Computed values

DFT-HSE06 run on PtCu3 [Pm-3m], Ni_Pt, 1 in 8 finished: electronic DOS in a window of about ±0.4 eV centered on the Fermi energy = 0.293 states/eV per atom
rev-vdW-DF2 run on GeAs2Te4 [R-3m] finished: lattice parameter a = 4.122 angstrom, unit cell dimension c = 39.67 angstrom; vs experiment: a = 4.083, c = 40.38 Å (trigonal)
DFT-r2SCAN run on MgPtAl5 [P4/mmm] finished: lattice parameter a = 4.218 angstrom, unit cell dimension c = 6.789 angstrom
PET-MAD-S 1.6 (machine-learned potential) run on YHf2Rh3 [P4/mmm], V_Y⁰, 24-atom cell, from the pure elements finished: E_form = 2.66 eV
WC run on La2ScTiO6 [P21/c] finished: calculated electronic band gap = 0.00 eV
r²SCANh run on Ba2V3O9 [P21] (remark: doubtful) finished: calculated largest energy gap near the Fermi level = 2.136 eV
DFT-PBEsol run on MnCo3Pt7Ni5 [Imm2] finished: formation energy = -0.08 eV atom⁻¹
v2-sregTM run on TaNbMo2C3 [R3m], V_Mo⁰ (3-fold site), 28-atom cell finished: electronic DOS in a window of about ±0.4 eV centered on the Fermi energy = 0.391 states/eV per atom
DFT-PBEsol run on NiNbO4 [I41md] (remark: doubtful) finished: m_e* = 2.25 m_0
PBEsol+SOC run on Mn2Pd3 [I4/mmm] (remark: not the ground state) finished: magnetization M = 1.80 Bohr magnetons per atom
BEEF-vdW run on NiTa2Se6 [C2/m], two-dimensional crystal, 1 layer (remark: doubtful: it includes the strain energy of another functional's geometry) finished: formation energy = -0.57 eV atom⁻¹
DFT-r2SCAN run on NaAg2AsO4 [I-42m], (100) surface, 9.9 Å film finished: ionization energy = 5.66 eV
DFT (LDA) run on Ti2NbSi6(001) surface [C222], 6.6 Å film finished: electronic DOS in a window of about ±0.2 eV centered on the Fermi energy = 1.000 states/eV per atom
DFT (LDA) run on Sc6Al2O [Fm-3m], S_O, 1 in 4 finished: electronic DOS in a window of about ±0.4 eV centered on the Fermi energy = 0.979 states/eV per atom
DFT-r2SCAN run on MnRh4AuGa2 [P4/mmm], Al substituting for Ga (next to 4 Au and 8 Rh), 1 in 8 finished: electronic DOS in a window of about ±0.4 eV centered on the Fermi energy = 0.761 states/eV per atom, spin polarization ratio near the Fermi energy = 26.53 %, total spin moment per cell = 13.18 μ_B, largest single-site spin moment (m_max) = 3.478 μ_B
DFT (LDA) run on Mn3Ge [R-3m] finished: electronic DOS in a window of about ±0.4 eV centered on the Fermi energy = 1.623 states/eV per atom, spin polarization ratio near the Fermi energy = 13.80 %, largest single-site spin moment (m_max) = 1.981 μ_B; vs experiment: Mn3Ge (P63/mmc): ordered moment = 2.2 μB (for Mn, give or take 0.1, at 10 K, by polarised neutron diffraction, on a single crystal)
r²SCAN+rVV10 run on GaN [P-6m2] finished: volume = 13.1 A^3/atom; vs experiment: GaN (P63mc): volume = 11.52 Å³/atom (diffraction)
HSE12s run on Ni3Au [I4/mmm] (remark: doubtful: the run may have ended in a false, metastable or unconverged electronic or spin state) finished: total spin moment per cell = 16.86 μ_B, largest single-site spin moment (m_max) = 1.353 μ_B
DFT-r2SCAN run on ScTiNi2Pd4 [P-4m2] finished: electronic DOS in a window of about ±0.4 eV centered on the Fermi energy = 0.676 states/eV per atom, ΔH_mix relative to ScTiPd6 (P4/mmm) and ScTiNi6 (P4/mmm) = 29.46 meV per atom
DFT-PBEsol run on KLa2TaO6 [R3], neutral O vacancy (4-fold site), 30-atom cell, from the pure elements (remark: doubtful: the cell isn't fully relaxed) finished: E_form = 6.19 eV
optB88-vdW run on Ni3In(0001) surface [P63/mmc], 6.2 Å film finished: magnetization M = 0.20 Bohr magnetons per atom
DFT-r2SCAN run on Na2ZnSn2S6 [Fdd2], Li_Na, 1 in 8 finished: ΔE_sub = 0.16 eV
r²SCAN50 run on Rb4Ag2As2SeS7 [P1], far pair finished: calculated largest energy gap near the Fermi level = 5.180 eV, calculated ε(lowest unoccupied) − ε(highest occupied) = 5.180 eV
DFT-r2SCAN run on Sr2IrCu3Ga4 [P-4m2], Ir_i⁰, 30-atom cell finished: max. displacement of host atoms = 2.666 angstrom